Simulation summary

crystal & symmetry & system & functional & remark & V/N [Å^3/atom] & experiment \\
\hline
tetragonal pentavanadium trisilicide & - & - & r²SCAN+D3 & - & 13 & volume = 13.21 Å³/atom (diffraction) \\
PbCl2-type barium iodide & - & - & B3LYP & - & 48 & volume = 42.18 Å³/atom (diffraction) \\
MnP-type platinum monogermanide & - & - & AM05 & - & 16 & volume = 16.08 Å³/atom (diffraction) \\
tetragonal iron(II) telluride & P4/nmm, #129 & - & PBE+U & - & 33 & FeTe (P63/mmc): volume = 17.67 Å³/atom (diffraction) \\
alpha-titanium aluminum carbide 312 & - & - & DFT (LDA) & - & 12 & - \\
Zn2Ca & Imma, #74 & - & rVV10 & - & 21 & - \\
hcp thulium & - & - & DFT-r2SCAN & - & 30 & volume = 30.27 Å³/atom (diffraction) \\
rock-salt HfN & Fm-3m & - & r²SCAN+D3 & - & 11 & volume = 11.53 Å³/atom (diffraction) \\
LiIO3 & P63 & - & r²SCAN0 & - & 13 & volume = 13.44 Å³/atom (diffraction) \\
iron monoaluminide & Pm-3m, #221 & - & optB86b-vdW & - & 12 & volume = 12.32 Å³/atom (diffraction) \\
LaAu & Pnma & - & DFT-r2SCAN & - & 28 & - \\
farringtonite (trimagnesium phosphate) & - & - & B3LYP & - & 12 & volume = 10.99 Å³/atom (diffraction) \\
FeI2 & P-3m1 & - & DFT-PBE & - & 35 & - \\
rock-salt barium selenide & - & - & optB88-vdW & - & 36 & volume = 35.94 Å³/atom (diffraction) \\
AlI3 & P21/c & - & DFT (LDA) & - & 37 & volume = 41.17 Å³/atom (diffraction) \\
marcasite-type ruthenium diarsenide & - & - & DFT-PBE & - & 17 & volume = 16.61 Å³/atom (diffraction) \\
Ta3Ba4LiO12 & P6_3mc, #186 & - & DFT-HSE06 & - & 14 & volume = 13.91 Å³/atom (diffraction) \\
triclinic ruthenium tetraphosphide & - & - & DFT-PBEsol & - & 15 & volume = 15.44 Å³/atom (diffraction) \\
B1 magnesium sulphide & - & single point on the r2SCAN geometry & AFQMC & in a supercell of 8 atoms, carried to the infinite crystal by the RPA & 17 & volume = 17.61 Å³/atom (diffraction) \\
orthorhombic SZO & Pnma, #62 & - & DFT (LDA) & - & 13 & volume = 13.79 Å³/atom (diffraction) \\
Ta2Sn2O7 & Fd-3m, #227 & - & SCAN & - & 14 & volume = 13.04 Å³/atom (diffraction) \\
ScSI & Pmmn, #59 & - & DFT-PBEsol & - & 29 & - \\
Magnéli phase W10O29 & - & - & revPBE+D3 & D3 may have made this false & 14 & volume = 13.67 Å³/atom (diffraction) \\
Tl2Ba2CaCu2O8 & I4/mmm & - & B3LYP & - & 16 & volume = 14.52 Å³/atom (diffraction) \\